Calculated properties

* hexagonal barium titanate, -2% uniaxial strain along [1-100]: PBE volume 13 A^3/atom [expt.: unstrained BaTiO3 (P63/mmc): volume = 13.21 Å³/atom (296 K, diffraction)]
* SbB5P6 (Amm2, No. 38): GFN1-xTB (tight binding) volume 17 A^3/atom